trigonal ScSbGe<sub>2</sub>Se<sub>5</sub> (P3m1, trigonal) / DFT (LDA) / B<sub>0</sub> 53 GPa
Rb2KScH6 (Fm-3m) / DFT-PBE / volume 19 Å³ per atom
orthorhombic ordered CdSe<sub>0.5</sub>S<sub>0.25</sub>Te<sub>0.25</sub> (Pmm2, orthorhombic) / DFT-r2SCAN / maximum zone-centre phonon frequency ω<sub>max</sub> of the modelled cell 262.3 cm-1 / mixing enthalpy with respect to Pmm2 Cd<sub>4</sub>S<sub>3</sub>Te and Pmm2 Cd<sub>4</sub>Se<sub>3</sub>Te -0.025 meV per atom
cubic La<sub>3</sub>YAl<sub>4</sub>O<sub>12</sub> (Im-3m, cubic) / SevenNet-0+D3(BJ) (machine-learned potential) / maximum zone-centre phonon frequency ω<sub>max</sub> of the modelled cell 759.2 cm-1
(010) monoclinic Sc<sub>2</sub>S<sub>3</sub> surface (C2/m, monoclinic), film 5.5 angstroms in thickness / vdW-DF-cx / IP 5.1 eV
rhombohedral WS<sub>2</sub> / r²SCAN+rVV10 (remark: doubtful: it includes the strain energy of another functional's geometry) / E<sub>form</sub> -1.0 eV/atom [experiment: WS2 (hexagonal, P63/mmc): formation enthalpy -259.4 kJ/mol (298 K)]
(110) tetragonal Na<sub>2</sub>HgO<sub>2</sub> surface (I4/mmm, tetragonal), film 9.8 angstroms in thickness / DFT-PBE / E<sub>vac</sub> − E<sub>CBM</sub> 2.9 eV
rhombohedral ZnSiN<sub>2</sub> (R3m, rhombohedral), neutral interstitial oxygen (O<sub>i</sub>), 28-site supercell / DFT-PBEsol / maximum host-atom displacement 0.380 Å
orthorhombic ordered Hf<sub>0.5</sub>Ti<sub>0.5</sub>Si (Pmc2<sub>1</sub>, orthorhombic) / RPBE / density of states N(E) averaged over approximately E<sub>F</sub> ± 0.2 eV 0.265 states/eV per atom
orthorhombic Sb<sub>2</sub>SSeI<sub>2</sub> (Pmn2<sub>1</sub>, orthorhombic), neutral sulfur-site vacancy (V<sub>S</sub>), 24-site supercell / HSE06@PBE / theoretical widest band gap in the vicinity of the Fermi level 1.913 eV / theoretical E<sub>LUMO</sub> − E<sub>HOMO</sub> 1.913 eV
rutile-type SiO<sub>2</sub> / rigid-ion Morse (force field) / volume 8 Å³ per atom [experiment: volume 7.79 Å³/atom (diffraction)]
rock-salt HfN, neutral interstitial oxygen (O<sub>i</sub>), supercell size: 32 atoms, chemical potential limit: N-rich / SevenNet-l3i5 (machine-learned potential) / formation energy E<sub>f</sub> -0.7 eV
CdCl2 (R-3m), sheet, 5 layers / HSE06@PBE / E<sub>vac</sub> − E<sub>CBM</sub> 4.1 eV
monoclinic NbWSe<sub>3</sub>Te (Pm, monoclinic), phosphorus atom occupying a selenium lattice site (P<sub>Se</sub>) (site 4 of 6), 8.33% P substitution / vdW-DF-C09 / density of states N(E) averaged over approximately E<sub>F</sub> ± 0.4 eV 0.413 states/eV per atom
GaAlN2 (R3m), Pb substituting for Ga, 1 in 7 / PBEsol+D3(BJ) / net spin magnetic moment per cell 0.926 μ_B / maximum site-projected spin moment 0.121 μ_B
rhombohedral GeSb<sub>2</sub>Se<sub>2</sub>Te<sub>2</sub> (R3m, rhombohedral), atomically thin sheet, 1L / DFT (LDA) (remark: doubtful) / E<sub>vac</sub> − E<sub>CBM</sub> 5.4 eV
trigonal ordered Si<sub>0.5</sub>Ge<sub>0.375</sub>Sn<sub>0.125</sub> (P3m1, trigonal) / optB86b-vdW / density of states N(E) averaged over approximately E<sub>F</sub> ± 0.4 eV 0.106 states/eV per atom
NiPd (R-3m), (11-20) surface, 3.9 Å film / DFT-PBE / E<sub>surf</sub> 1.9 J/m^2
(0001) hexagonal PaPt<sub>3</sub> surface (P6<sub>3</sub>/mmc, hexagonal), film 10.1 angstroms in thickness / r²SCAN+SOC (remark: doubtful: it includes the strain energy of another functional's geometry) / E<sub>surf</sub> 1.5 J/m^2
Ti5Si3C (P63/mcm), neutral Si-on-C antisite, 36-atom cell / DFT-PBEsol / average outward breathing displacement of the defect's nearest neighbours 0.222 Å / maximum host-atom displacement 0.222 Å
tetragonal LiBeAs (P4/nmm, tetragonal), neutral beryllium-site vacancy (V<sub>Be</sub>), 48-site supercell / DFT-PBE / average outward breathing displacement of the defect's nearest neighbours 0.023 Å / maximum host-atom displacement 0.176 Å
orthorhombic PtPdGe<sub>2</sub> (Pmn2<sub>1</sub>, orthorhombic) / DFT-r2SCAN / E<sub>form</sub> -0.5 eV/atom
(010) monoclinic TiMo<sub>2</sub>S<sub>4</sub> surface (C2/m, monoclinic), film 4.7 angstroms in thickness / DFT-r2SCAN / density of states N(E) averaged over approximately E<sub>F</sub> ± 0.2 eV 0.335 states/eV per atom
(100) orthorhombic TiMo surface (Cmmm, orthorhombic), film 11.1 angstroms in thickness / DFT (LDA) / density of states N(E) averaged over approximately E<sub>F</sub> ± 0.2 eV 1.376 states/eV per atom